First-principles data

* Li2Se (Pnma): HSE06 volume 16.6 Å³/atom [experimental value: Li2Se (Fm-3m): volume = 18.05 Å³/atom (diffraction)]
* calcium tantalum oxide CaTa₂O₆ (P2₁/c): PBE volume 13.1 Å³/atom [experimental value: CaTa2O6 (Pnma): volume = 12.41 Å³/atom (diffraction)]